DFT results

rVV10 run on rhombohedral ZrTe2 (space group R-3m, no. 166) (remark: without LO-TO splitting) finished: highest zone-center phonon = 200 cm⁻¹
MACE-MPA-0 (machine-learned potential) run on HfRhCo4 (space group F-43m) (remark: without LO-TO splitting) finished: highest zone-center phonon = 257 cm⁻¹
r2SCAN run on β-cristobalite-type GeO2 (space group I-42d, no. 122), +3% biaxial strain in the (001) plane (remark: without LO-TO splitting) finished: highest zone-center phonon = 936 cm⁻¹; vs experiment: unstrained GeO2 (rutile, P42/mnm): highest zone-centre phonon 870 cm⁻¹ (single crystal, B2g, Raman)
HSEsol run on trigonal BeZn2Te3 (space group P3m1, no. 156) (remark: without LO-TO splitting) finished: highest zone-center phonon = 480 cm⁻¹
HSE06+D3(BJ) run on rhombohedral MgS2O6 (space group R3, no. 146) (remark: without LO-TO splitting) finished: highest zone-center phonon = 1268 cm⁻¹
vdW-DF-cx run on rock-salt PbSe (space group Fm-3m) (remark: without LO-TO splitting) finished: highest zone-center phonon = 60 cm⁻¹; vs experiment: zone-centre TO phonon 44 cm⁻¹ (300 K)
PBEsol run on tetragonal Cu3GaS4 (space group I-42m, no. 121) (remark: without LO-TO splitting) finished: highest zone-center phonon = 345 cm⁻¹
rVV10 run on Hf2GeS4Se2 (space group Cm), -1.5% uniaxial strain along [010] (remark: without LO-TO splitting) finished: highest zone-center phonon = 343 cm⁻¹
PET-OMat-S (machine-learned potential) run on monoclinic NiFe5 (space group P2/m, no. 10) (remark: without LO-TO splitting) finished: highest zone-center phonon = 309 cm⁻¹
MACE-MPA-0 (machine-learned potential) run on tetragonal TiRhCu (space group I4mm, no. 107) (remark: without LO-TO splitting) finished: highest zone-center phonon = 242 cm⁻¹
PBEsol run on tetragonal InNi2Ga (space group P4/mmm, no. 123) (remark: without LO-TO splitting) finished: highest zone-center phonon = 211 cm⁻¹
PBEsol run on scheelite-type BaMoO4 (space group I41/a, no. 88), +0.75% biaxial strain in the (001) plane (remark: without LO-TO splitting) finished: highest zone-center phonon = 890 cm⁻¹; vs experiment: unstrained BaMoO4 (I41/a): highest zone-centre phonon 892 cm⁻¹ (spontaneous Raman)
SevenNet-l3i5 (machine-learned potential) run on tetragonal Rh2Co4AlGa5 (space group I4/mmm, no. 139) (remark: without LO-TO splitting) finished: highest zone-center phonon = 318 cm⁻¹
MACE-MPA-0 (machine-learned potential) run on Pb4HgS3Se2 (space group I4mm) (remark: without LO-TO splitting) finished: highest zone-center phonon = 218 cm⁻¹
HSE06 run on tetragonal LaCo2Sn2B (space group P4/mmm, no. 123) (remark: without LO-TO splitting) finished: highest zone-center phonon = 468 cm⁻¹
PBEsol run on tetragonal Ta2CrIr (space group P4/mmm, no. 123) (remark: without LO-TO splitting) finished: highest zone-center phonon = 272 cm⁻¹